Crystal  Space group  expt.  Theory  Average volume per atom [A^3/atom]
BiSbTe₃  R3m, rhombohedral  -  PET-OMat-S+D3(BJ) (machine-learned potential)  33
GaIn₂Cu₃S₃Se₃  P31m, trigonal  -  PBEsol  22
SnSb₂Te₄  R3̄m, rhombohedral  volume = 31.94 Å³/atom (diffraction)  rVV10  34
Bi₃Na₄SbSe₈  R3̄m, rhombohedral  -  PBE  27